ordered Hf0.8Zr0.2N (I4/mmm, tetragonal), -1% biaxial strain parallel to (001) / LAK / calculated band gap: 0.00 eV
C (Fd-3m), +3.6% shear strain between [110] and [001] / PBE+D4 / mean electronic relative permittivity: 5.853 / long-wavelength refractive index (mean over directions): 2.419; vs experiment: unstrained C (diamond, Fd-3m): electronic permittivity = 5.7 (square of refractive index), refractive index = 2.417 (visible light)
ZrSnS4 (P3m1, trigonal), +1.5% shear deformation between [1-100] and [0001] / HSE06@PBE / calculated band gap: 1.84 eV
BaMgHfZrO6 (Pmmm, orthorhombic) / MACE-MPA-0 (machine-learned potential) / lowest optical phonon at the zone centre (negative if imaginary): -230.6 cm⁻¹
Na2Ba6BiSbO12 (R-3) / LDA / electron effective mass: 0.65 electron masses
NaHV2O6 (R3) / PET-MAD-S 1.6 (machine-learned potential) (remark: without LO-TO splitting) / highest zone-center phonon: 1248 cm⁻¹
LiZnP (F-43m) / rSCAN / volume: 15.5 Å³ per atom; vs experiment: volume = 16.08 Å³/atom (diffraction)
Pb2CaCl6 (I4/mmm, tetragonal) / LDA / formation energy: -1.59 eV per atom
B20 cobalt monosilicide (P213, cubic), +4.5% shear deformation between [001] and [110] / MACE-MPA-0+D3(BJ) (machine-learned potential) / lowest optical phonon at the zone centre (negative if imaginary): 194.9 cm⁻¹
CsCl-type caesium auride, under uniaxial strain of +2.4% in the [001] direction, other dimensions fixed / PBE (remark: doubtful) / electron effective mass: 0.28 electron masses
paraelectric strontium bismuth tantalum oxide (I4/mmm, tetragonal), under 6 GPa / PBEsol / electron effective mass: 0.41 electron masses
ordered Sn0.25Si0.75O2 (C2, monoclinic), lattice parameters set to GeSi3O8 values / LAK (remark: doubtful) / hole mass (harmonic mean over directions): 3.760 m_e
ordered AlP0.5As0.5 (P-4m2, tetragonal), +3% shear deformation between [100] and [001] / PBEsol / calculated smallest direct gap: 1.274 eV
platinum disulphide (P-3m1, trigonal) / LDA / volume: 16.6 Å³ per atom; vs experiment: volume = 18.26 Å³/atom (diffraction)
La2F3Br3 (P-6, hexagonal) / PET-MAD-S 1.6 (machine-learned potential) / elastic constant C44: 11.69 GPa
YInGa2O6 (R3, rhombohedral) / MACE-MPA-0 (machine-learned potential) / shear modulus (Hill average): 64.07 GPa / Young's modulus (Hill average): 169.9 GPa / elastic constant C11: 274.2 GPa / elastic constant C12: 142.2 GPa / elastic constant C13: 106.4 GPa / elastic constant C33: 224.2 GPa
Mg3CdZn2Se6 (P3m1, trigonal), +1.12% shear deformation between [1-100] and [0001] / PBE / lowest optical phonon at the zone centre (negative if imaginary): 25.71 cm⁻¹
barium iron tantalate (P4/mmm, tetragonal) / r2SCAN (remark: not the ground state) / calculated band gap: 0.00 eV
K4MnPtF12 (R-3m, rhombohedral) / HSE06 / largest spin moment on one atom: 2.571 μB
GaAl2B3N6 (P3m1, trigonal) / SevenNet-l3i5 (machine-learned potential) / volume: 8.5 Å³ per atom
Os4Li3Si3 (C2/m, monoclinic) / LDA / volume: 11.9 Å³ per atom
LaYAl2O6 (R32, rhombohedral), under biaxial strain of -1.5% in the (0001) plane, other dimensions fixed / LDA / electron effective mass: 1.19 electron masses
SnSi2C3 (P3m1) / r2SCAN+rVV10 / lattice constant a: 2.879 Å / lattice constant c: 10.52 Å / density: 4.636 g/cm³ / mean distance to the nearest neighbour: 1.873 Å
AlBAs2 (Cm, monoclinic), +1% biaxial strain parallel to (001) / PBEsol / calculated band gap: 0.00 eV